{"compound": "beta-plumbic oxide", "space_group": "P4_2/mnm, tetragonal", "system": "+0.75% uniaxial strain along [100]", "method": "DFT (r2SCAN)", "volume [Å³/atom]": 14, "expt.": "unstrained PbO2 (P42/mnm): volume 13.88 Å³/atom (diffraction)"}
{"compound": "PdAuNiSn2", "space_group": "P3m1", "method": "HISS", "volume [Å³/atom]": 18}